First-principles data

At the HSE06 level, hexagonal Ho2(BF4)3F3 (P6_3/mmc) shows a volume of 20.5 Å³ per atom.
According to r2SCAN, Na2Ba2ZrO5 (P4/mmm) has a volume of 16.3 Å³ per atom.
At the r2SCAN level, Sc3NiCuSi (Amm2) (no spin) shows a volume of 17.4 Å³ per atom.
At the LDA level, monoclinic LiCuNbO4 (C2/c) shows a volume of 10.8 Å³ per atom.
According to r²SCAN+rVV10, hexagonal La3U2Sb4 (P6_3/mcm) has a volume of 30.1 Å³ per atom.
At the PBE level, Ruddlesden-Popper barium orthoplumbate (I4/mmm) shows a volume of 18.3 Å³ per atom. When it is measured, the volume is 17.53 Å³/atom (diffraction).
According to PBE, rhombohedral bismuth triiodide (R-3) has a volume of 51.9 Å³ per atom. Experimentally, BiI3 (P-3) has a volume of 41.94 Å³/atom (diffraction).
According to r2SCAN, Ca2TcAs2 (Ibam) has a volume of 24.1 Å³ per atom.
According to PBE, Eu2AlTaO6 (R-3) has a volume of 12.0 Å³ per atom.
According to PBE, orthorhombic NaLi3GeO4 (Ama2) has a volume of 10.8 Å³ per atom. In the lab, NaLi3GeO4 (I41/a) shows a volume of 10.90 Å³/atom (293 K, diffraction).
At the r2SCAN level, cadmium metagermanate ilmenite shows a volume of 11.3 Å³ per atom. When CdGeO3 (C2/c) is measured, the volume is 12.98 Å³/atom (diffraction).
According to r²SCAN+U, AgMn2F5 (Imm2) has a volume of 13.4 Å³ per atom.
At the PBE level, cubic ordered Na0.5Li0.5SrF3 (Fm-3m) shows a volume of 12.9 Å³ per atom.
At the PBE level, Na2H(OH) (Pma2) shows a volume of 14.4 Å³ per atom.
According to r²SCAN+rVV10, trigonal NiCo3O3F2 (P3m1) has a volume of 10.0 Å³ per atom.
At the HSE06+D3 level, rutile manganese(II) fluoride (P4_2/mnm) shows a volume of 13.0 Å³ per atom. Experiment gives it a volume of 13.11 Å³/atom (diffraction).
According to r²SCAN+rVV10, monoclinic calcium bromide iodide (C2/m) has a volume of 40.1 Å³ per atom.
At the vdW-DF-cx level, rhombohedral CaSnS2 (R-3m) shows a volume of 23.7 Å³ per atom.
According to r2SCAN, CsHfTaO5 (P21/m) has a volume of 17.4 Å³ per atom.
At the PBEsol level, Li4NdPt2 (P42/mnm) shows a volume of 16.9 Å³ per atom.
At the r²SCAN+rVV10 level, tetragonal Fr2TlBr5 (P4/mmm) shows a volume of 41.6 Å³ per atom.
According to r²SCAN+U+rVV10, Co(OH)2 (C2/m) has a volume of 7.9 Å³ per atom.
At the r²SCAN+D4 level, orthorhombic Hg3F2 (Cmce) shows a volume of 19.0 Å³ per atom.
According to r2SCAN, cubic barium fluoride (Fm-3m) has a volume of 19.8 Å³ per atom. Experiment gives it a volume of 19.86 Å³/atom (diffraction).